DFT results

At the DFT-PBEsol level, rock salt RbBr shows an arithmetic mean of the Voigt and Reuss shear moduli of 6.93 GPa, a modulus of elasticity (Hill average) of 17.84 GPa, an elastic modulus C11 of 33.65 GPa, an elastic modulus C12 of 4.10 GPa, an elastic modulus C44 of 3.95 GPa and a highest Γ-point phonon frequency of the simulation cell of 90.18 cm-1. Measurements on it find a shear modulus of 6.46 GPa (rock salt, single crystal, 295 K, Hill average of single-crystal constants, ultrasonic pulse), a Young's modulus of 16.71 GPa (NaCl structure, polycrystal, 298 K, Voigt-Reuss-Hill average of single-crystal constants, from single-crystal elastic constants), a C11 of 31.52 GPa (cubic, single crystal, 300 K), a C12 of 5.15 GPa (300 K) and a C44 of 4.08 GPa (at 4.2 K, on a single crystal).